Calculated properties

When orthorhombic-I ZrO$_{2}$ (-1.6% biaxial strain in the (001) plane) is calculated with evGW0@PBEsol, the calculated minimum direct band gap is 5.710 eV. When unstrained ZrO2 (monoclinic, P21/c) is measured, the smallest direct gap is 5.3 eV (electron energy loss spectroscopy). We ran GLLB-SC on CdTe (P4$_{2}$/mnm) (+3.38% shear strain between [001] and [110]) and found that its calculated minimum direct band gap is 1.459 eV. Measurements on unstrained CdTe (zincblende, F-43m) find a band gap of 1.43 eV (298 K). We ran hybrid DFT (HSE06) on Na$_{2}$Nb$_{2}$Se$_{3}$S (P3m1) and found that its calculated minimum direct band gap is 1.370 eV and its hole effective mass (harmonic mean over directions) is 0.635 m_0. We ran hybrid DFT (HSE06) on NaScSe2 (P63/mmc) and found that its calculated minimum direct band gap is 3.011 eV. When γ-GaSe (R3m) (+2.4% uniaxial strain along [1-100], other dimensions held) is calculated with SOGGA, the calculated minimum direct band gap is 0.680 eV. Experiment gives unstrained GaSe (R3m) a band gap of 2.0 eV. We ran M06-SX on ordered Cd$_{0.25}$Hg$_{0.75}$Te (Pmn2$_{1}$) (-2.25% biaxial strain in the (001) plane, other dimensions held) and found that its calculated minimum direct band gap is 0.563 eV. When AtBr$_{2}$F (Cmc2$_{1}$) is calculated with TASK, the calculated minimum direct band gap is 1.809 eV. We ran hybrid DFT (HSE06) on Ga3B5N6Sb2 (Pm) (remark: doubtful) and found that its calculated minimum direct band gap is 0.465 eV. We ran GW (G₀W₀@r2SCAN) on Hf$_{2}$ZrSnS$_{8}$ (P2/m) and found that its calculated minimum direct band gap is 1.717 eV. We ran SOGGA11 on C$_{4}$H$_{5}$N$_{3}$Se (P$\bar{1}$) and found that its calculated minimum direct band gap is 3.628 eV. When KScIn$_{2}$Br$_{6}$ (R3) is calculated with hybrid DFT (HSE06), the calculated minimum direct band gap is 3.279 eV. We ran hybrid DFT (HSE06) on LiSnNO (Pmmn) (on the lattice of LiTiNO) and found that its calculated minimum direct band gap is 3.636 eV. We ran hybrid DFT (HSE06) on Y$_{3}$Sc$_{2}$Al$_{2}$N$_{7}$ (I4/mmm) and found that its calculated minimum direct band gap is 1.149 eV. When Ba4Ca2SnGeTe8 (C2/m) (+4.5% shear strain between [001] and [010]) is calculated with B1WC, the calculated minimum direct band gap is 2.247 eV. When ZnSc$_{4}$As$_{4}$S (R3m) (-1.5% uniaxial strain along [11-20], other dimensions held) is calculated with DFT (PBEsol), the calculated minimum direct band gap is 0.979 eV. We ran PBEsol0 on Ga$_{4}$Al$_{2}$PSb$_{5}$ (P3m1) and found that its calculated minimum direct band gap is 1.098 eV.